formula; symmetry; expt.; functional; result
Bi1 Na1 S2; R3̄m, No. 166; Bi1 Na1 S2 (alloy, Fm-3m): band gap 1.4 eV (nanostructure, optical absorption); HSE06 hybrid DFT; computed band gap 2.10 eV
Al3 Bi3 Cd1 Te3 Zn2; Cm, No. 8; -; HSE06 hybrid DFT; "hole mass (harmonic mean over directions) 0.107 m_e; energy of mixing from CdAlBiTe and ZnAlBiTe in the R3m structure -1.025 meV/atom"